Ca2Pt3CuAl4 [P-4m2, #115]
functional: PBEsol
remark: doubtful: it relaxed to a cell whose proportions differ from the given one's by over 8%
mean density of states in a window of roughly ±0.4 eV centred on EF: 0.501 states/eV per atom

CaMgIn [P-62m, #189], (10-10) slab, slab thickness = 20.7 Å
functional: r2SCAN+SOC
remark: doubtful
mean density of states in a window of roughly ±0.2 eV centred on EF: 0.555 states/eV per atom

ordered LiTa0.5Nb0.5O3 [Pmm2, #25], neutral O vacancy defect (next to 2 Li and 2 Nb), 40-atom cell, μi = μi(pure element)
functional: SevenNet-l3i5 (machine-learned potential)
formation energy: 4.90 eV

Ti4AuAsN2 [P-6m2, #187]
functional: PBEsol
V/N: 12.8 A^3/atom

Si4C [R-3m, #166], (11-20) slab, slab thickness = 5.2 Å
functional: PBEsol
specific surface energy: 1.04 J m⁻²

CoNi2 [Immm, #71]
functional: HISS
magnetization M: 1.11 μB per atom

rutile germanium dioxide, Ge-site Te, dopant: Te, 6.25%
functional: BEEF-vdW
calculated maximum gap around the Fermi energy: 1.038 eV
calculated highest occupied to lowest unoccupied eigenvalue gap: 1.038 eV
measured: undoped GeO2 (rutile, P42/mnm): band gap 4.68 eV (10 K, optical absorption)

TiSnS4 [Imma, #74], (110) slab, slab thickness = 5.0 Å
functional: PET-MAD-S 1.6 (machine-learned potential)
specific surface energy: 0.39 J m⁻²

Ca3N2 [C2/m], (100) surface, 12.1 Å film
functional: PET-OMAD-S (machine-learned potential)
specific surface energy: 0.80 J m⁻²

ordered BaMgAuSi0.5Ge1.5 [C2, #5]
functional: r2SCAN
V/N: 22.9 A^3/atom

MgTiIrGa [F-43m], (110) surface, 10.9 Å film
functional: HSE06
calculated energy band gap: 0.00 eV

VCrIrSi [F-43m, #216]
functional: PBEsol
V/N: 12.4 A^3/atom

CdSn2O2Br2 [C2/m], sheet, 2 layers
functional: r2SCAN+rVV10
average nearest-neighbor distance ⟨dNN⟩: 2.343 Å
thickness d from the bottommost to the topmost atom: 10.73 Å
average interlayer spacing: 6.742 Å

ordered GaP0.2Sb0.8 [Imm2, #44], (100) slab, slab thickness = 4.2 Å
functional: r2SCAN
average nearest-neighbor distance ⟨dNN⟩: 2.486 Å
slab thickness between the outermost nuclei: 3.062 Å
minimum interatomic distance: 2.289 Å

Ta4Ir5 [I4/mmm, #139]
functional: MACE-MPA-0 (machine-learned potential)
formation enthalpy: -0.57 eV/atom

Li2Cu2TiS4 [I-42m], neutral Cu vacancy, 36-atom cell, from the pure elements
functional: vdW-DF-C09
remark: doubtful: it includes the strain energy of another functional's geometry
formation energy: 1.26 eV

Mo7RuN8 [P3m1, #156]
functional: LDA
mean density of states in a window of roughly ±0.4 eV centred on EF: 0.379 states/eV per atom

La2Ru3Fe [R-3m, #166], La-site Ba, site fraction 1/8
functional: PET-OMat-S (machine-learned potential)
substitution energy E_sub: 2.21 eV

ordered Hf0.5Ti1.5MoC2N [C2, #5]
functional: r2SCAN
formation enthalpy: -0.99 eV/atom

SrMg5P4 [P-3m1, #164]
functional: MACE-MPA-0 (machine-learned potential)
C44: 28.35 GPa
isotropic Poisson ratio (VRH): 0.322
longitudinal sound velocity vl (polycrystalline): 6.001 km/s
polycrystalline shear wave velocity: 3.078 km/s
Debye temperature from elastic constants: 370.1 K

MnAl6Si2 [P-62m, #189], (10-10) slab, slab thickness = 17.7 Å
functional: LDA
mean density of states in a window of roughly ±0.2 eV centred on EF: 0.421 states/eV per atom

SrMnIrP2 [I-4m2]
functional: r2SCAN
mean density of states in a window of roughly ±0.2 eV centred on EF: 0.503 states/eV per atom

Zn2CdS3 [Cmc21, #36], (110) slab, slab thickness = 17.5 Å
functional: HSE06@PBE
calculated minimum direct band gap: 3.053 eV

TaNb2W2Mo [Amm2, #38], neutral Mo vacancy defect, 24-atom cell, μi = μi(pure element)
functional: LDA
remark: doubtful: it includes the strain energy of another functional's geometry
formation energy: 4.19 eV

β-Mn3Al9Si, Mn-site Cr, site fraction 1/6
functional: PBEsol
remark: doubtful
substitution energy E_sub: 0.41 eV

Mg2NiS3O [Amm2]
functional: LDA
V/N: 15.5 A^3/atom

Ni2Zr2Ge3 [Cmcm], (010) surface, 8.5 Å film
functional: PBEsol
specific surface energy: 1.01 J m⁻²

Ti2AlC [R3m], (11-20) surface, 4.5 Å film
functional: r2SCAN
specific surface energy: 2.55 J m⁻²

BaSrMgGa2As4 [Cm, #8]
functional: AM05
calculated energy band gap: 0.00 eV

LiLuS2 [I41/amd, #141]
functional: r2SCAN+D3(BJ)
mh* (harmonic average over directions): 0.550 m0

hexagonal delafossite ScCuO2, Sc-site W, dopant: W, 12.5%
functional: PBEsol
total spin moment ms of the cell: 3.002 μ_B
largest local magnetic moment (spin contribution): 1.939 μ_B

LaZnF5 [C2/c, #15], neutral La vacancy defect, 28 atoms per supercell
functional: PBEsol
total spin moment ms of the cell: 3 μ_B
largest local magnetic moment (spin contribution): 0.310 μ_B